{"formula": "C2SiTi", "sg": "R3m, no. 160", "case": "+1.5% biaxial strain in (0001), no Poisson relaxation", "xc": "GW (G₀W₀@PBE)", "computed smallest direct gap [eV]": 1.964}
{"formula": "B1 CaSe", "case": "(001) in-plane biaxial strain of +1.2%", "experimental value": "unstrained CaSe (Fm-3m): smallest direct gap = 4.9 eV", "xc": "HSE06", "computed smallest direct gap [eV]": 4.083}
{"formula": "InAlP2 (indium aluminum phosphide)", "sg": "P3m1, no. 156", "case": "(0001) in-plane biaxial strain of -0.8%", "experimental value": "In0.5Al0.5P (zincblende random alloy, F-43m): smallest direct gap = 2.6 eV (film, low-temperature optical absorption)", "xc": "PBE+SOC", "computed smallest direct gap [eV]": 1.607}
{"formula": "GaN (gallium nitride)", "case": "-1% axial strain in the [0001] direction", "experimental value": "unstrained GaN (wurtzite, P63mc): band gap = 3.44 eV (300 K)", "xc": "r2SCANh", "computed smallest direct gap [eV]": 3.131}
{"formula": "AsB2Sb", "sg": "R3m, no. 160", "case": "(11-20) in-plane biaxial strain of +1.5%", "xc": "HSE06@PBE", "computed smallest direct gap [eV]": 1.956}
{"formula": "BeMoO4 (beryllium molybdenum oxide)", "sg": "F-43m, no. 216", "xc": "PBE0@PBE", "computed smallest direct gap [eV]": 6.766}
{"formula": "antifluorite Na2Te", "case": "+0.8% axial strain in the [110] direction", "xc": "rev-vdW-DF2", "computed smallest direct gap [eV]": 2.003}
{"formula": "tetragonal O3PbTi", "sg": "P4mm, no. 99", "case": "(001) in-plane biaxial strain of +0.8%", "xc": "HSE06", "computed smallest direct gap [eV]": 3.434}